Simulation summary

compound & space group & system & observed & functional & remark & result \\
\hline
O6PtTeZn & P-31c, No. 163 & - & - & r2SCAN+rVV10 & - & shear modulus G 68 GPa; E 178 GPa \\
NiTiTeO6 & P42nm & - & - & r2SCAN+U & - & E_form -1.94 eV per atom \\
AsNTh & P2_1/m, No. 11 & - & - & r2SCAN & without spin-orbit coupling & calculated band gap 0.00 eV \\
Ga3Ti5 & P6_3/mcm, No. 193 & - & volume 16.55 Å³/atom (diffraction) & r2SCAN & - & cell volume per atom 16.4 A^3/atom \\
ordered SnTe0.25S0.75 & Pm, No. 6 & - & - & r2SCAN+rVV10 & - & bulk modulus B_0 31 GPa \\
Ag3Sb2Sr & C2/m, No. 12 & - & - & the RPA on the volume (on r2SCAN's orbitals) & - & equilibrium volume V_0 within the random phase approximation (RPA) 24.09 A^3/atom \\
Cu3Ni4O12Zr & Im-3, No. 204 & - & - & r2SCAN+DMFT at 600 K & - & percentage of magnetic-ion-derived states at the poorer edge of the DMFT gap E_g, reported as 0 if E_g is zero or set by a wide band 0.00 % \\
EuTl3 & P6_3/mmc, No. 194 & - & - & r2SCAN & - & bulk modulus B_0 37 GPa \\
O7Sr3Zr2 & I4/mmm, No. 139 & - & - & r2SCAN+rVV10 & - & volumetric mass density 5.20 g cm⁻³; signed distance to the hull of all other phases (positive above) 41 meV atom⁻¹; crystal binding energy relative to isolated atoms 6.66 eV per atom \\
AlCoFe4 & P3m1, No. 156 & - & - & r2SCAN & - & max. atomic moment 2.86 μ_B; saturation magnetization 1.97 T; abs((N_↑ − N_↓)/(N_↑ + N_↓)) at E_F 49 %; ferromagnetic stabilization energy relative to the lowest competing magnetic order 85 meV per magnetic atom \\
SbSe3Te & P2_1/m, No. 11 & - & - & vdW-DF-cx & - & E_form -0.04 eV per atom \\
MnO2 & I4/m & - & MnO2 (rutile, P42/mnm): ordered moment 2.34 μB (for Mn, neutron scattering) & HSE06 & - & max. atomic moment 2.58 μ_B; saturation magnetization 0.00 T; ferromagnetic stabilization energy relative to the lowest competing magnetic order -24 meV per magnetic atom \\
BaHg8 & C2/m & - & - & r2SCAN & - & magnetic moment 0.00 μB per atom \\
bismuth copper oxysulfide & P4/nmm, No. 129 & (101) face & - & r2SCAN & - & E_surf 0.54 J m-2 \\
Co3Fe5 & Im-3m, No. 229 & - & - & r2SCAN & - & bulk modulus B_0 207 GPa \\
zinc telluride & F-43m, No. 216 & - & volume 28.08 Å³/atom (diffraction) & r2SCAN & - & cell volume per atom 28.6 A^3/atom \\
O13Pb4Sb2Ti2 & Imm2, No. 44 & (011) face & - & r2SCAN+rVV10 & may be polar & E_surf 1.16 J m-2 \\
zircon-type YAsO4 & I41/amd & - & - & HSE06 & - & calculated minimum direct band gap 6.11 eV \\
Al2GeTe & I-42d, No. 122 & - & - & AFQMC on cohesion (against r2SCAN) & - & AFQMC correction to the cohesive energy 0.08 eV per atom \\
Fe8Pt & I4/mmm, No. 139 & (101) face & - & r2SCAN & - & E_surf 2.33 J m-2 \\
GeHg2Se4 & I-4, No. 82 & (001) face & - & r2SCAN+rVV10 & - & E_surf 0.38 J m-2 \\
AsCa2 & I4/mmm, No. 139 & compare: mixture & - & BEEF-vdW against the same mixture relaxed again & - & BEEF-vdW energy relative to the mixture of competing phases 37 meV atom⁻¹ \\
Ba3O6Ru & R-3, No. 148 & - & - & r2SCAN & - & shear modulus G 17 GPa; E 47 GPa \\
CoGa2Gd & Cmmm, No. 65 & - & - & r2SCAN & - & E_form -0.51 eV per atom \\